Simulation summary

MACE-MPA-0 (machine-learned potential) run on CaSrSTe in R3m, uniaxial strain ∥ [0001]: -2% finished: mean atomic volume = 29.9 Å³/atom
PBE run on YCd4SbO4 in P4/mmm finished: compression modulus = 75 GPa
revPBE+D3 run on Al2BaB2O7 in R32 finished: conduction-band effective mass = 0.56 m0
PBE run on NbKO3 in Pm-3m finished: ρ_calc = 4.582 g/cm³, average distance from each atom to its closest neighbor = 2.180 Å, cell length a = 4.026 Å, closest interatomic contact involving niobium = 2.013 Å [measured: density 4.634 g/cm³ (cubic perovskite, calculated from crystal structure), a = 4.02 Å (E2_1 (perovskite type), listed as cubic, diffraction)]
PBE run on SnGe2SiS5 in Cm finished: theoretical minimum vertical band gap = 1.110 eV
PBEsol+U run on ordered Hf0.5Ti0.5O2 in Cm finished: theoretical Eg = 3.55 eV [measured: Hf0.5Ti0.5O2 (orthorhombic, Pbcn): optical gap 3.42 eV (nanostructure, nanocrystalline sputtered film, allowed indirect transition, optical transmission)]
GFN1-xTB (tight binding) run on ordered Ge0.25Si0.75 in C2, under biaxial strain of -4.5% in the (001) plane finished: strain energy Es = 39.29 meV atom⁻¹, average in-plane stress (σxx + σyy)/2 (tensile > 0) = -5.863 GPa
PET-MAD-S 1.6 (machine-learned potential) run on Ge7Si3 in R3m finished: mean atomic volume = 22.0 Å³/atom
revPBE run on AlLaSi2O7 in C2 finished: conduction-band effective mass = 0.52 m0
LDA run on GeF2 in P2_12_12_1, under biaxial strain of -4.5% in the (100) plane finished: conduction-band effective mass = 0.96 m0
rev-vdW-DF2 run on Ge3C5 in Cm, at 3 GPa finished: mean atomic volume = 12.1 Å³/atom
PET-OMat-S (machine-learned potential) run on VTi2NbO8 in Cmm2 finished: Hill shear modulus = 57.88 GPa, polycrystalline Young's modulus (Hill) = 156.6 GPa
PBE run on Ga3NO3 in P6_3/m finished: theoretical Eg = 0.19 eV
PBE run on CdSiCS in P3m1, uniaxial strain ∥ [0001]: -0.5% finished: directionally averaged hole effective mass (harmonic mean) = 0.441 m0, strain energy Es = 0.345 meV atom⁻¹, uniaxial stress (tension positive) = -1.390 GPa
PBEsol run on Cu3LiO2 in R-3m (remark: doubtful) finished: conduction-band effective mass = 1.10 m0
LDA run on AuCu3-type Sn3La, uniaxial strain ∥ [001]: +0.75% finished: theoretical Eg = 0.00 eV [measured: unstrained Sn3La (Pm-3m): band gap 0 eV (a metal, no gap)]
HSE03 run on SnHfS4, 2D slab finished: EA = 6.16 eV
PBEsol+D3 run on GaInPSb in I-4m2 finished: ΔHf = -0.12 eV atom⁻¹
PBEsol run on SiC in P3m1, uniaxial strain ∥ [0001]: +3% finished: static dielectric constant ε0 = 10.7 [measured: unstrained SiC (wurtzite, P63mc): static permittivity 10 (298 K)]
PW91 run on Sc2AlN3 in Imm2 finished: directionally averaged hole effective mass (harmonic mean) = 2.128 m0
GFN1-xTB (tight binding) run on ordered Sn0.5Ge0.25Si0.25 in Pmm2 finished: mean atomic volume = 27.6 Å³/atom
r2SCAN run on In2GeGa2Te5 in R3m finished: theoretical Eg = 0.00 eV
PBE run on fluorite-type ScH2 finished: mean atomic volume = 9.1 Å³/atom [measured: volume 9.12 Å³/atom (diffraction)]
PBE run on GaTe, 2D slab (remark: doubtful) finished: directionally averaged hole effective mass (harmonic mean) = 1.800 m0